Simulation summary

trigonal SSe₃W₂ [P3m1, trigonal]; HSEsol; calculated widest gap near the Fermi level: 1.341 eV; calculated gap between filled and empty levels: 1.341 eV
orthorhombic Al₃Sc₂Ta₂ [Cmmm, orthorhombic], neutral aluminum antisite on the scandium site (Al_Sc), 28-atom host supercell, chemical potentials taken from the elemental phases; PBEsol; formation energy: 0.71 eV
BiNa, (110)-oriented film, roughly 12 Å in thickness, a {100} face of the cubic parent, outermost sodium substituted with cadmium; WC (remark: doubtful); density of states within about 0.2 eV of the Fermi level: 0.350 states/eV per atom
tetragonal AuTl₂ [I4/mcm, tetragonal]; r2SCAN; density of states within about 0.4 eV of the Fermi level: 0.411 states/eV per atom
rhombohedral Mn₂SeTe [R3m, rhombohedral]; PBEsol (remark: not the ground state); formation energy: 0.01 eV/atom
Hf3AsPS3 [P-6]; PBEsol (remark: doubtful: the cell and its end members may not have kept one structure); energy of mixing from Hf3As2S3 and Hf3P2S3 in the P-62m structure: -2.186 meV/atom
cubic C₄NbTa₃ [Pm3̄m, cubic]; PBE; energy of mixing from TaC and NbC in the Fm-3m structure: -2.604 meV/atom; highest zone-centre vibration of the computed cell: 604.5 cm⁻¹
orthorhombic I₂Zr [Pmn2₁, orthorhombic]; r²SCAN+rVV10; volume: 32.3 Å³/atom; vs measured: volume = 31.73 Å³/atom (diffraction)
Ti2SiGe [P2/m], Ga substituting for Ge, under +1.5% of biaxial strain in the (001) plane (on the ordered crystal's own axes), 1 in 6; PBE; density of states within about 0.4 eV of the Fermi level: 0.614 states/eV per atom
BP [P63/mmc]; LDA; volume: 15.3 Å³/atom; vs measured: BP (F-43m): volume = 11.68 Å³/atom (diffraction)
MoRu [P-6m2], (11-20) surface, 9.6 Å film; revPBE (remark: doubtful: it includes the strain energy of another functional's geometry); surface energy: 2.45 J/m2
rhombohedral Ge₂MgO₆Zn [R3, rhombohedral], substitutional nitrogen on the oxygen site (N_O) (3-fold site), 1 out of 24; PBEsol; substitution energy: 4.90 eV
trigonal GeSi [P3̄m1, trigonal]; r2SCAN; calculated widest gap near the Fermi level: 0.314 eV; calculated gap between filled and empty levels: 0.314 eV; vs measured: Si0.5Ge0.5 (alloy, amorphous): optical gap = 1.43 eV (film, hydrogenated a-Si,Ge:H, about 50 at.% Ge, magnetron sputtered, Tauc plot)
orthorhombic O₄SiSn [Cmmm, orthorhombic], substitutional chlorine on the oxygen site (Cl_O) (next to 1 Si), biaxial ε_∥ = +0.8% on (001) ≡ {001}_tet, doping level 1/16; PBEsol; mean distance from the doped site to its nearest neighbour: 2.159 Å; change in volume per atom: 8.096 %
orthorhombic Li₂NbO₆Sb(010) slab [Amm2, orthorhombic], t_film = 13.3 Å; MACE-MPA-0 (machine-learned potential); surface energy: 0.18 J/m2
orthorhombic NbSi₆Ta₂ [C222, orthorhombic], neutral tantalum vacancy defect (Vac_Ta), 36-atom supercell; PBEsol; mean outward shift of the defect site's first shell of neighbours: -0.091 Å; largest shift of a host atom: 0.172 Å